First-principles data

Q: What does GGA-PBEsol give for Co$_{3}$Fe$_{3}$Mn (R3m, #160)?
A: The volume is 10.4 Å³/atom.

Q: What does GFN1-xTB (tight binding) give for Al$_{8}$P$_{5}$BiAs$_{2}$ (Pm, #6)?
A: The volume is 23.0 Å³/atom.

Q: What does r²SCAN give for InHf$_{3}$P (Cmcm, #63)?
A: The volume is 20.7 Å³/atom.

Task: estimate the MEAM (force field) result for Co$_{8}$Ti (I4/mmm, #139).
Answer: volume 11.3 Å³/atom

Q: What does rVV10 give for TlCaBr$_{3}$ (P2$_{1}$/m, #11)?
A: The volume is 34.0 Å³/atom.

Q: What does PET-OMAD-S (machine-learned potential) give for KLi2LuSb2 (P-3m1)?
A: The volume is 26.3 Å³/atom.

Task: estimate the GGA-PBEsol result for MnLiNaBr$_{4}$ (I$\bar{4}$, #82).
Answer: volume 31.6 Å³/atom

Q: What does GGA-PBEsol give for Au$_{3}$La$_{3}$As$_{2}$PH$_{3}$ (R3, #146)?
A: The volume is 17.7 Å³/atom.

Task: estimate the vdW-DF result for AuAg$_{2}$RbSe$_{2}$ (C2/m, #12) (remark: doubtful: it relaxed to a cell whose proportions differ from the given one's by over 8%).
Answer: volume 31.4 Å³/atom

Q: What does PET-OMAD-S (machine-learned potential) give for Zn$_{4}$Hg$_{2}$Cd$_{2}$SeS$_{7}$ (Pm, #6)?
A: The volume is 22.4 Å³/atom.

Q: What does r2SCAN+D3(BJ) give for Cu10Zn8InSn (I4/mmm)?
A: The volume is 13.1 Å³/atom.

Task: estimate the MACE-MPA-0+D3(BJ) (machine-learned potential) result for Os$_{2}$SrO$_{6}$ (P$\bar{3}$1m, #162).
Answer: volume 14.3 Å³/atom

Task: estimate the HSE06+D3 result for TeBiCl (Cmc2$_{1}$, #36).
Answer: volume 33.8 Å³/atom

Task: estimate the LDA result for Ti2MoP2 (P4/mbm).
Answer: volume 13.6 Å³/atom

Q: What does GGA-PBEsol give for Al$_{6}$RhCo$_{2}$Ru$_{3}$ (Cmmm, #65) (remark: doubtful: it relaxed to a cell whose proportions differ from the given one's by over 8%)?
A: The volume is 12.6 Å³/atom.

Q: What does HSE06 give for TiZr$_{2}$HfS$_{8}$ (C222, #21)?
A: The volume is 23.0 Å³/atom.

Task: estimate the r2SCAN+D3(BJ)+SOC result for Bi2Sb2S3Se3 (Pmc21).
Answer: volume 26.6 Å³/atom

Q: What does SevenNet-l3i5+D3(BJ) (machine-learned potential) give for Zr$_{2}$SOH$_{2}$Br$_{2}$ (Pm, #6)?
A: The volume is 17.7 Å³/atom.

Task: estimate the SevenNet-0 (machine-learned potential) result for Al$_{3}$Au$_{4}$ (I4/mmm, #139).
Answer: volume 17.1 Å³/atom

Q: What does r²SCAN give for LuHOS (P21/m)?
A: The volume is 14.6 Å³/atom.

Task: estimate the r2SCAN+D3(BJ) result for AsS (C2/m, #12) (remark: doubtful: it relaxed to a cell whose proportions differ from the given one's by over 8%).
Answer: volume 24.3 Å³/atom
In the lab, AsS (P21/c) shows a volume of 24.96 Å³/atom (293 K, diffraction).

Task: estimate the GGA-PBEsol result for MoTa$_{4}$ (R$\bar{3}$m, #166).
Answer: volume 17.1 Å³/atom

Task: estimate the MS2 result for BeCs$_{4}$AsP (R3m, #160).
Answer: volume 41.9 Å³/atom

Q: What does GGA-PBEsol give for ZnBaSe$_{2}$ (Pnma, #62)?
A: The volume is 28.4 Å³/atom.